Calculated properties

When a two-dimensional (2D) nanosheet of titanium sulfide TiS$_{3}$ [P2$_{1}$/m, #11] (1 layer thick) is calculated with DFT-PBEsol, the CBM depth below vacuum is 5.18 eV.
We ran DFT-r2SCAN on rock-salt LiCl(110) [Fm$\bar{3}$m, #225] (t$_{film}$ = 9.0 Å) and found that its calculated direct band gap is 5.742 eV. As measured, bulk LiCl (rock salt, Fm-3m) has a band gap of 9.4 eV (mostly low-temperature values).
When the cerium silver antimonide CeAgSb$_{2}$ [P4/nmm, #129] is calculated with DFT-r2SCAN, the maximum site-projected spin moment is 0.783 μB. When it is measured, the ordered moment is 0.33 μB (tetragonal ZrCuSi2 type, for Ce, neutron powder diffraction).
When a $\mathrm{Bi_{Sn}}$ center in barium titanium tin oxide Ba$_{2}$TiSnO$_{6}$ [Fm$\bar{3}$m, #225] (on 1 of 4 sublattice sites) is calculated with DFT-PBEsol (remark: doubtful), the net spin magnetic moment per cell is 0.406 μB and the maximum site-projected spin moment is 0.089 μB.